Computed values

tetragonal Sc3IrRuTl intermetallic (space group #139) was studied in PBEsol, where its incompressibility equals 118 GPa. tetragonal Sr2Ag2NiO2Se2 (space group #139) was studied in r²SCAN (remark: doubtful), where its incompressibility equals 75 GPa. tetragonal VCuAl intermetallic (space group #107) was studied in PBEsol, where its incompressibility equals 159 GPa. Within PET-OMat-S (machine-learned potential), tetragonal Ag2HgSnTe4 (silver mercury tin telluride) (space group #121) is found to have an incompressibility of 36 GPa. monoclinic ordered InGaTe1.5Se1.5 (space group #8) was studied in PET-OMat-S+D3(BJ) (machine-learned potential), where its incompressibility equals 31 GPa. cubic VMo intermetallic (space group #221) was studied in HSE06, where its incompressibility equals 251 GPa. Within HISS, tetragonal MgScGa2 intermetallic (space group #123) is found to have an incompressibility of 75 GPa. Within r²SCAN, tetragonal FeCuN (iron copper nitride) (space group #129) (remark: doubtful) is found to have an incompressibility of 162 GPa. Within MACE-MPA-0 (machine-learned potential), hexagonal ScInS2 (scandium indium sulfide) (space group #194) is found to have an incompressibility of 37 GPa. Within PET-OMat-S (machine-learned potential), rhombohedral TaPdS2 (tantalum palladium sulfide) (space group #166) is found to have an incompressibility of 99 GPa. Within PBEsol, MgPt2Zn (space group P4/mmm) is found to have an incompressibility of 168 GPa. tetragonal ordered Cd0.25Hg0.25Zn0.5Te (space group #82) was studied in LDA, where its incompressibility equals 50 GPa. tetragonal La2NiGa intermetallic (space group #123) was studied in PBEsol, where its incompressibility equals 64 GPa. Within HSE06, orthorhombic TiAuZnSn intermetallic (space group #47) is found to have an incompressibility of 118 GPa. Within PBEsol, cubic NaMgBi intermetallic (space group #216) is found to have an incompressibility of 30 GPa. rhombohedral magnesium metagermanate (MgGeO3) (space group #155) was studied in PET-OMAD-S (machine-learned potential), where its incompressibility equals 181 GPa. As measured, MgGeO3 (ilmenite, R-3) has a bulk modulus of 195 GPa. Within PET-OMAD-S (machine-learned potential), PtO (space group P42/mmc) is found to have an incompressibility of 201 GPa. Within PBEsol, trigonal AlHfNbO6 (aluminum hafnium niobium oxide) (space group #163) is found to have an incompressibility of 202 GPa. monoclinic Al2Ga2SnAs2Se (space group #5) was studied in PBEsol, where its incompressibility equals 58 GPa. TiNiGe (space group P4/nmm) was studied in PET-OMat-S (machine-learned potential), where its incompressibility equals 146 GPa. tetragonal AuAg2In intermetallic (space group #139) was studied in MACE-MPA-0 (machine-learned potential), where its incompressibility equals 86 GPa. Within PBEsol, tetragonal RbBaBi intermetallic (space group #129) is found to have an incompressibility of 15 GPa. cubic ScPtPdIn intermetallic (space group #216) was studied in HSE06, where its incompressibility equals 142 GPa. Within r²SCAN, rhombohedral La2PbSnO6 (lanthanum lead tin oxide) (space group #148) is found to have an incompressibility of 98 GPa.